DFT results

Within HSE06, the (11-20) surface of TaNbN (P-3m1) (9.3 Å film) is found to have a density of states within about 0.2 eV of the Fermi level of 0.381 states/eV per atom. Hf substituting for Zr in Zr2Ir3PtSi4 (C222) (1 in 6) was studied in PBEsol, where its density of states within about 0.4 eV of the Fermi level equals 0.377 states/eV per atom. Zn4Ni11CoC2 (Fmmm, No. 69) was studied in PBEsol, where its density equals 8.664 g/cm³, its mean distance to the nearest neighbour equals 2.123 Å, its lattice constant a equals 7.396 Å, its lattice constant b equals 7.408 Å, its lattice constant c equals 13.85 Å and its mean distance from Ni to its nearest neighbour equals 2.015 Å. A (100) thin film of PtSr2Ba3 (~9 Å thick, indexed on the ordered crystal's axes, outermost Ba replaced by Ca) was studied in r2SCAN, where its density of states within about 0.2 eV of the Fermi level equals 0.882 states/eV per atom. Within HSE03, LaSi (P21/m) is found to have a computed band gap of 0.00 eV. As measured, LaSi (Pnma) has a band gap of 0 eV (a metal, no gap). ordered V3Te1.5Se0.5 (Amm2, No. 38) was studied in PET-OMat-S (machine-learned potential) (remark: doubtful: it includes the strain energy of another functional's geometry), where its energy of formation equals -0.26 eV per atom. Li substituting for Bi in rhombohedral BiFeO3 (R3c) (1 in 8) was studied in optB88-vdW, where its net spin moment of the cell equals 2 μB and its largest spin moment on one atom equals 3.578 μB. Within r²SCAN+D3(BJ), I substituting for Te (site 1 of 5) in Hf3ZrSe3Te5 (P3m1) (1 in 20) is found to have a density of states within about 0.4 eV of the Fermi level of 0.242 states/eV per atom.